At the HSE06 level, TlPaOS2 [P4/mmm] shows a calculated bandgap energy of 2.30 eV.
At the r2SCAN+rVV10 level, the 119Sn Mössbauer spectrum of C4H14Cl4N2Sn [P21/c] shows a Sn Mössbauer isomer shift with respect to CaSnO3 or SnO2 of 0.71 mm/s, an electric quadrupole splitting at the tin nucleus of 0.36 mm/s, a principal EFG component V_zz at the Sn site of -3.87 ×10²¹ V/m² and a η of the EFG at Sn of 0.91.
According to r2SCAN+rVV10, CsTaSiSe5 [P-1] has a formation energy of -0.94 eV/atom.
According to r2SCAN shifted to the HSE06 gap, LuCd2SbO6 [R3] has a long-wavelength index of refraction of 1.99, a high-frequency dielectric constant of 3.96, a real refractive index (589 nm) of 2.03, a birefringence in the long-wavelength limit of 0.041, a birefringence at 589 nm of 0.043 and a ν_d of 31.
At the r2SCAN+U level, Ba2YMn2F11 [P32] shows an E_hull of 62 meV/atom and a volumetric mass density of 4.73 g/cc.
According to r2SCAN, Sc3Ru2Rh [P4/mmm] has a volume-normalized absorption cross section of a small nanosphere in water (400–700 nm) of 16 μm²/μm³ and a volume-normalized absorption cross section of a small nanosphere in water (700–1350 nm) of 9.4 μm²/μm³.
According to r2SCAN+rVV10, Rb3AcNp2Te6 [C2/m] has a hole effective mass m_h* at 13° from [100] of 0.43 m_e, a hole effective mass m_h* at 13° from the (001) normal of 2.0 m_e and a m_h* (∥ b) of 2.2 m_e.
According to r2SCAN+rVV10, C8H7NO3S [P21/m] has a calculated hydrostatic deformation potential of the lowest direct gap (dE/d ln V) of 0.85 eV and an inverse volume compressibility of 10.5 GPa.
At the r2SCAN level, Sr5Ag4In [P4/mmm] shows an unscreened Drude plasma frequency ħω_p of 4.54 eV, a smallest principal Drude plasma energy ħω_p of 3.60 eV, an energy of the lowest-lying plasmon of 7.10 eV, a plasmonic quality factor −ε_1/ε_2 at 633 nm of 0.15, a total solar absorptance of an opaque surface of 37 % and a luminous transmittance T_lum for a 10 nm thin film of 43 %.
At the r2SCAN level, Ta2WGe6 [C222] shows a principal EFG component V_zz at the Ta site of 4.60 ×10²¹ V/m², a η of the EFG at Ta of 0.47, an absolute value of the nuclear quadrupole coupling constant of tantalum of 353 MHz, a highest Ta NQR frequency of 73.9 MHz, a principal EFG component V_zz at the W site of 5.09 ×10²¹ V/m² and a η of the EFG at W of 0.10.
At the r2SCAN+rVV10 level, 1T-TiSe2 [P-3m1] shows a ħω_p of 1.64 eV, a Fermi velocity v_F (rms) of 3.63 ×10⁵ m/s, an electrical resistivity times electron MFP of 76.4 ×10⁻¹⁶ Ω m², a lowest plasma frequency ω_p of 0.62 eV, a largest principal plasma frequency of 1.96 eV and a resistivity × MFP along the best axis of 56.2 ×10⁻¹⁶ Ω m². Experimentally, TiSe2 (P-3m1) has a plasma energy of 0.992 eV (single crystal, in the basal plane, 300 K, Drude-Lorentz fit to infrared reflectance).
At the r2SCAN level, Sc4Ru2RhGa [R-3m] shows an ε_2 at 3 eV excluding the intraband (Drude) term of 12 and an ε_2 at 5 eV excluding the intraband (Drude) term of 11.